Formula	Space group	Case	Theory	Remark	Result	expt.
Sr2AgAs	R-3m	-	HSE06	-	calculated smallest direct gap 1.024 eV; hole mass (harmonic mean over directions) 1.043 m_e	-
trigonal PdAuCoSn₂	P3m1	-	r²SCAN+rVV10	-	volume 17.8 Å³/atom	-
trigonal Fe₂Co₃Ge	P3̄m1	uniaxial [0001] strain of -2%	MACE-MPA-0 (machine-learned potential)	without LO-TO splitting	highest zone-center phonon frequency 274 cm-1	-
trigonal AlLaNi₂As₂	P3̄m1	-	PBEsol	-	lowest optical phonon at the zone centre (negative if imaginary) 69.50 cm⁻¹	-
orthorhombic ordered Ba₀.₂₅Ca₀.₇₅Se	Cmmm	lattice parameters set to BaCa₃S₄ values	TM	-	calculated band gap 1.70 eV	-
LaYPt2	Amm2	-	r²SCAN	-	density of states within about 0.2 eV of the Fermi level 0.651 states/eV per atom; mean Fermi velocity 4.904 10⁵ m/s; Drude plasma energy (mean over directions) 4.564 eV; resistivity times mean free path, ρλ (mean over directions) 13.61 10⁻¹⁶ Ω m²	-
orthorhombic tellurium trioxide (TeO₃)	Pnna	-	PET-OMAD-S+D3(BJ) (machine-learned potential)	-	volume 13.5 Å³/atom	TeO3 (R-3c): volume 11.35 Å³/atom (diffraction)
orthorhombic vanadium(III) oxide chloride (VOCl)	Pmmn	-	HSE12	-	net magnetic moment 0.67 μB/atom	-